First-principles data

DFT-HSE06 gives Hf5Hg (P4/mmm) (remark: without LO-TO splitting) an ω_max(Γ) of 145 cm-1.

PET-MAD-S 1.6+D3(BJ) (machine-learned potential) gives CsRbAuCl (F-43m) a lowest zone-center optical phonon frequency (negative if imaginary) of 62.61 cm-1.

rVV10 gives In2ZrN2 (R-3m) a hole effective mass (harmonic mean over directions) of 0.201 m_0, a modulus of rigidity (Hill average) of 23.22 GPa, a Hill-averaged Young's modulus of 60.14 GPa, an elastic modulus C11 of 172.5 GPa and an elastic modulus C12 of 68.63 GPa.

DFT-PBEsol gives NbVMo2 (F-43m) a lowest zone-center optical phonon frequency (negative if imaginary) of 218.7 cm-1 and an electron mean free path at room temperature of 11.97 nm.

DFT-r2SCAN predicts that B2 PdAl (+2.25% shear strain between [110] and [001]) (remark: without LO-TO splitting) has an ω_max(Γ) of 252 cm-1.

DFT-r2SCAN gives Cd4Mg2Se5Te (Cm) a hole effective mass (harmonic mean over directions) of 0.416 m_0 and an ω_max(Γ) of the simulation cell of 291.8 cm-1.

mBEEF predicts that CdNSe3 (R-3) (remark: doubtful: it includes the strain energy of another functional's geometry) has an enthalpy of formation of 0.27 eV/atom.

DFT-r2SCAN predicts that ZrAuZn (P63/mmc) has an enthalpy of formation of -0.54 eV/atom.

DFT-r2SCAN predicts that chalcopyrite silver aluminum disulfide (I-42d) has a cell volume per atom of 21.2 Å³ per atom. Experiment gives AgAlS2 (I-42d) a volume of 20.80 Å³/atom (diffraction).

PET-MAD-S 1.6 (machine-learned potential) predicts that Zr6PtIn (Pm-3) has an incompressibility of 99 GPa.

DFT-HSE06 gives Cd2Si2PSbAs2 (C2) (+2% uniaxial strain along [010], other dimensions held) a lowest zone-center optical phonon frequency (negative if imaginary) of 52.75 cm-1.

GFN1-xTB (tight binding) predicts that GeSi3 (Pmmn) (-1.5% biaxial strain in the (001) plane) has a cell volume per atom of 22.2 Å³ per atom.